First-principles data

[r2SCAN] RuIrAg3Al5 (space group Cm): calculated electronic band gap = 0.00 eV
[PBEsol] Cd3BeS4 (space group R-3m) (remark: doubtful: the gap is so narrow that the bands may be inverted): hole effective mass mh* harmonically averaged over directions = 0.478 m₀
[LDA] β-quartz SiO2, [0001] axis strained uniaxially by -1.6% (remark: doubtful): hole effective mass mh* harmonically averaged over directions = 2.356 m₀
[MACE-MPA-0 (machine-learned potential)] CaYCo2Si (space group Imm2) (remark: doubtful: it relaxed to a cell whose proportions differ from the given one's by over 8%): bulk elastic modulus = 84 GPa
[LDA] GeSi2C3 (space group P3m1) (remark: doubtful: it includes the strain energy of another functional's geometry): ΔHf = 0.54 eV atom⁻¹
[AM05] NiPt3Si8 (space group Pm-3m), +1.2% biaxial strain in the (110) plane (remark: doubtful): strain-induced change in total energy = 1.109 meV atom⁻¹
[WC] Ti2Nb2CN (space group P3m1): electronic DOS in a window of about ±0.2 eV centered on the Fermi energy = 0.730 states/eV per atom
[LDA (VWN)] VBiO3 (space group Pm-3m) (remark: not the ground state): net magnetization = 0.00 μB per atom
[PBEsol] ZnSnP14 (space group Pnma), [010] axis strained uniaxially by +1.5% (remark: without LO-TO splitting): maximum zone-center phonon frequency (no LO-TO splitting) = 463 cm⁻¹
[r2SCAN+D3(BJ)] C2H18ZnN2O12S2 (space group P-1), at 1 GPa (remark: doubtful): hole effective mass mh* harmonically averaged over directions = 4.766 m₀
[MACE-MPA-0 (machine-learned potential)] Mn5Si2Al (space group I4/mmm): atomic volume = 11.3 A^3/atom
[PET-OMAD-S (machine-learned potential)] Ge3Si2C (space group Cm), P = 6 GPa: atomic volume = 16.5 A^3/atom
[HSE06] MoRuCo (space group P63/mmc), +2.25% uniaxial strain along [1-100]: electronic DOS in a window of about ±0.2 eV centered on the Fermi energy = 0.354 states/eV per atom
[PET-MAD-S 1.6 (machine-learned potential)] La4AuAg2In (space group R-3m): ΔHf = -0.51 eV atom⁻¹
[MACE-MPA-0 (machine-learned potential)] CsGeO6Br (space group P312), in the CsGeO6I lattice: elastic stiffness constant C44 = 4.16 GPa, Poisson's ratio (Voigt–Reuss–Hill average) = 0.318, longitudinal sound speed in the polycrystalline material = 3.555 km s⁻¹, transverse acoustic velocity vT in polycrystalline form = 1.838 km s⁻¹, θD from the mean sound velocity = 234.1 K
[HSE06] CsCl-type TiCo (remark: doubtful): atomic volume = 13.7 A^3/atom
[HSE06] Ti2VMoSe8 (space group Cm): net magnetization = 0.09 μB per atom
[r2SCAN] Zr2Ti2C3N (space group R-3m): a-axis length = 3.190 Å, c-axis lattice parameter = 31.24 Å, density ρ = 5.939 g/cm^3, mean NN distance = 2.226 Å
[PBEsol+SOC] CoPtAgCu (space group Pmm2): electronic DOS in a window of about ±0.2 eV centered on the Fermi energy = 1.038 states/eV per atom, maximum local spin moment = 1.750 Bohr magnetons, maximum absolute m_orb over all atomic sites = 0.163 Bohr magnetons
[HSE06+D3] C2N4O4Te3 (space group C2/c): a-axis length = 14.35 Å, cell length b = 9.139 Å, c-axis lattice parameter = 9.204 Å, density ρ = 3.566 g/cm^3, mean NN distance = 1.506 Å, ∠(a, c) of the conventional cell = 125.6 degrees
[TPSS] InGaAl8As4Sb6 (space group Pm): threshold energy for strong absorption (10 per micrometer) = 2.119 eV, reflectivity R(λ = 589 nm) = 37.77 %, refractive index at 589 nm = 4.137, imaginary part of the refractive index at 589 nm = 0.452, refractive index at 193 nm = 0.917, imaginary part of the refractive index at 193 nm = 2.323
[SevenNet-0 (machine-learned potential)] Mg2Hf2SnO8 (space group C2/m) (remark: without LO-TO splitting): maximum zone-center phonon frequency (no LO-TO splitting) = 654 cm⁻¹
[LAK] As2S2Se (space group R3m), under biaxial strain of +1% in the (0001) plane: hole effective mass mh* harmonically averaged over directions = 0.485 m₀
[HSE06] Mg2HgZnTe4 (space group R3m): calculated electronic band gap = 1.51 eV
[PBEsol] LiCu3ZrTe4 (space group P-43m) (remark: without LO-TO splitting): maximum zone-center phonon frequency (no LO-TO splitting) = 360 cm⁻¹
[HSE06] Na3Mn2BiO6 (space group C2), under biaxial strain of +0.75% in the (001) plane: calculated electronic band gap = 2.32 eV
[BLYP] Sn3Si4Ge7 (space group R3m), R3m configuration, 14% heteroatomic pairs (remark: doubtful: it includes the strain energy of another functional's geometry): energy measured from that of the R3m ordering with an unlike-pair fraction of 29% = -0.888 meV atom⁻¹
[r2SCAN] Mn2Al2Si (space group P-3m1): bulk elastic modulus = 117 GPa
[DD-RSH-CAM] rhombohedral KNbO3 (space group R3m): calculated smallest direct gap = 6.031 eV
[r2SCAN] ScMn6Al2Ge4 (space group P-6m2), ↑↓↑↓ spin stacking of (10-11) planes: electronic DOS in a window of about ±0.4 eV centered on the Fermi energy = 0.515 states/eV per atom, maximum local spin moment = 2.407 Bohr magnetons
[AM05] InAl3N3Sb (space group Cm): calculated electronic band gap = 0.00 eV
[HSE06] V4O9 (space group Pnma), [010] axis strained uniaxially by +1.5%: atomic volume = 12.0 A^3/atom [experimental value: unstrained V4O9 (Pnma): volume = 11.76 Å³/atom (diffraction)]